First-principles data

Within r²SCAN, NbV2Rh3 [P4/mmm] is found to have a volume of 14.3 Å³ per atom. PdPt12Zn3 [P4/mmm] was studied in r²SCAN, where its volume equals 14.9 Å³ per atom. Within r²SCAN, MgAgCd2 [Pmmn] is found to have a volume of 19.4 Å³ per atom. Within r²SCAN, MgZrMn2Ge2 [P4mm] is found to have a volume of 17.3 Å³ per atom. Cu3(SeO3)2Br2 [C2/m] was studied in r2SCAN+U+rVV10, where its volume equals 16.1 Å³ per atom. Ge4Se9 [Pca2_1] was studied in r2SCAN+rVV10, where its volume equals 29.2 Å³ per atom. In experiments on it, the volume is 28.94 Å³/atom (291 K, diffraction). Within r2SCAN+rVV10, Ba3InP3 [Cmce] is found to have a volume of 32.1 Å³ per atom. Within r2SCAN+rVV10, TaNiSe3 [P21/m] is found to have a volume of 21.5 Å³ per atom. HgGa2Se3S [P1] was studied in r2SCAN+rVV10, where its volume equals 24.7 Å³ per atom. Cs2Sn(PO4)2 [P-3] was studied in r²SCAN, where its volume equals 17.5 Å³ per atom. Within r²SCAN, CeIr2P2 [P4/nmm] is found to have a volume of 16.5 Å³ per atom. Within r²SCAN, CrPd4Au3 [Pmma] is found to have a volume of 15.9 Å³ per atom. Within r²SCAN, VS [P-6m2] is found to have a volume of 13.3 Å³ per atom. Experiment gives VS (P63/mmc) a volume of 14.21 Å³/atom (diffraction). RaWF6 [C2/m] was studied in r2SCAN+U, where its volume equals 15.9 Å³ per atom. gallia (Ga2O3) [Ia-3] was studied in r²SCAN, where its volume equals 9.9 Å³ per atom. In the lab, Ga2O3 (C2/m) shows a volume of 10.44 Å³/atom (273 K, diffraction). LaYO2I2 [P4mm] was studied in r2SCAN+rVV10, where its volume equals 25.0 Å³ per atom. Within r2SCAN+U, KMnClF2 [P4/mmm] is found to have a volume of 18.3 Å³ per atom. Within r2SCAN+U, Na2NpCl5 [Cmcm] is found to have a volume of 31.6 Å³ per atom. Within r2SCAN+rVV10, C26H28O4 [P-1] is found to have a volume of 8.8 Å³ per atom. Within r2SCAN+rVV10, C7H12ClNO6 [P-1] is found to have a volume of 8.8 Å³ per atom. Within r²SCAN, FeRh4ZnIn2 [P4/mmm] is found to have a volume of 14.9 Å³ per atom. Within r²SCAN, CoPtGeAs [P3m1] is found to have a volume of 15.2 Å³ per atom. K3Sn(HF2)F6 [C2/c] was studied in r²SCAN, where its volume equals 16.1 Å³ per atom. In experiments on it, the volume is 16.17 Å³/atom (diffraction). Within r2SCAN+rVV10, CsRbTiBr6 [P312] is found to have a volume of 40.7 Å³ per atom. MoCr2Pt9 [P4/mmm] was studied in r²SCAN, where its volume equals 15.0 Å³ per atom. Within r²SCAN, Ti6MnSn2 [P-62m] is found to have a volume of 17.6 Å³ per atom. Ba2MgZn4Ge3 [P-4m2] was studied in r²SCAN, where its volume equals 22.2 Å³ per atom. In8Ga2Bi [C2/m] was studied in r²SCAN, where its volume equals 25.8 Å³ per atom. Sc4P3Te [P6_3/mmc] was studied in r²SCAN, where its volume equals 20.3 Å³ per atom. Within r²SCAN, Nb4GeB2P [P-6m2] is found to have a volume of 14.6 Å³ per atom. Within r2SCAN+rVV10, Mg4SiTe6 [Cc] is found to have a volume of 31.7 Å³ per atom. MgGa2GeO6 [C2/c] was studied in r²SCAN, where its volume equals 11.8 Å³ per atom.